r²SCAN run on GaAl2N3 [P63mc], at 4 GPa finished: lowest ω_opt(Γ) (< 0 if imaginary) = 83.24 cm-1, Tr(κL)/3 at room temperature = 178.3 W/(m K), lattice thermal conductivity perpendicular to the c axis at room temperature = 214.9 W/(m K), lattice thermal conductivity κL along c at room temperature = 105.1 W/(m K), κl,avg (300 K, no isotope scattering) = 188.1 W/(m K)
RPA@r2SCAN run on Pd2PtAg [P4/mmm] finished: heat of formation = -0.04 eV/atom
GGA-PBEsol run on TiNbAl6 [C2/m] finished: electron-phonon resistivity at 300 K = 17.8 micro-ohm cm
GGA-PBEsol run on K2Ag2Cd2SeS3 [P1] finished: average electronic part of the relative permittivity = 5.174, directionally averaged long-wavelength refractive index = 2.275
r2SCAN+SOC run on LaRhSiN [P4/nmm] finished: heat of formation = -1.41 eV/atom
r²SCAN run on Hf4AuSiC2 [P-6m2], on the lattice of Ta4AuSiC2 finished: average nearest-neighbour interatomic distance = 2.344 angstrom, avg. NN distance at the Hf site (3 neighbors) = 2.223 angstrom
GGA-PBEsol run on Ta3Mo [P4/mmm] finished: cell volume per atom = 17.0 Å3/atom
GGA-PBEsol run on TaIrGe [F-43m], -2% biaxial strain in the (110) plane finished: static k value = 25.3
DD-r2SCANH run on Zn4SiGeO8 [F-43m] finished: theoretical band-gap energy = 5.23 eV
HSE run on Mo3Ag [P2/m] finished: theoretical band-gap energy = 0.00 eV
PET-MAD-S 1.6 (machine-learned potential) run on rock-salt ScS finished: cell volume per atom = 17.7 Å3/atom [experiment: volume = 17.23 Å³/atom (diffraction)]
r²SCAN run on MgZn4SSe4 [I-4m2] finished: heat of formation = -0.99 eV/atom
PET-MAD-S 1.6+D3(BJ) (machine-learned potential) run on Cu2AlInSeSTe2 [P1] finished: cell volume per atom = 24.4 Å3/atom
GGA-PBEsol run on RuNi8 [I4/mmm] finished: net spin moment = 0.62 μB/atom
AFQMC run on CuI [P-3m1] finished: atomization energy per atom = 2.810 eV/atom [experiment: CuI (F-43m): cohesive energy = 123 kcal/mol (four-coordinate structure)]
MACE-MPA-0 (machine-learned potential) run on Zr2CuAs4 [P-4m2] finished: lowest ω_opt(Γ) (< 0 if imaginary) = 82.62 cm-1
PET-MAD-S 1.6 (machine-learned potential) run on Na2InYIBr5 [P1] (remark: without LO-TO splitting) finished: maximum zone-center phonon frequency (no LO-TO splitting) = 185 cm-1
r²SCAN run on MgHg2S3 [Cmc21] finished: lowest ω_opt(Γ) (< 0 if imaginary) = 26.04 cm-1, Tr(κL)/3 at room temperature = 0.820 W/(m K), κl,avg (300 K, no isotope scattering) = 0.826 W/(m K)
r²SCAN run on wurtzite BAs [P63mc] finished: heat of formation = -0.10 eV/atom
r²SCAN run on TlSeO3F [P21/m] finished: cell volume per atom = 16.2 Å3/atom
r²SCAN run on KRbAl2S4 [Pm] finished: length of lattice vector a = 6.852 angstrom, length of lattice vector b = 5.797 angstrom, c = 6.976 angstrom, D_calc = 2.081 g/cm3, average nearest-neighbour interatomic distance = 2.506 angstrom, conventional unit-cell parameter β = 117.9 °
HSE run on MgAuAgIn [F-43m], on the lattice of MgIrAgIn finished: average DOS within approximately ±0.2 eV of the Fermi level = 0.164 states/eV per atom, average vF = 17.05 10⁵ m/s
GGA-PBEsol run on In5As2Sb3 [I-4m2] finished: bulk modulus B0 = 47 GPa
GGA-PBEsol run on CsRbLiSb [P21/m] (remark: without LO-TO splitting) finished: maximum zone-center phonon frequency (no LO-TO splitting) = 437 cm-1
LDA run on Sn2P2Te5 [P-3m1] finished: lowest ω_opt(Γ) (< 0 if imaginary) = -45.33 cm-1
HSE run on Ba2EuCaMg2 [I4/mmm] (remark: not the ground state) finished: net spin moment = 1.25 μB/atom
GW (G0W0 from HSE06) run on Sn4AsI2Br3 [C2/m] finished: theoretical band-gap energy = 1.03 eV
HSE06+D3(BJ) run on AgGeSeS2 [C2/m], +3% biaxial strain in the (001) plane finished: theoretical band-gap energy = 0.00 eV
HSE run on TeSe3O12 [P2], +4.5% shear strain between [001] and [010] finished: theoretical band-gap energy = 2.81 eV
LDA run on CdGaBiSe [R3m] (remark: without LO-TO splitting) finished: maximum zone-center phonon frequency (no LO-TO splitting) = 226 cm-1
DD-RSH-CAM run on AlVO4 [Cmcm] finished: theoretical band-gap energy = 6.57 eV
GGA-PBEsol run on Ti2Ag2NiCuZn2 [P-4m2] finished: heat of formation = -0.11 eV/atom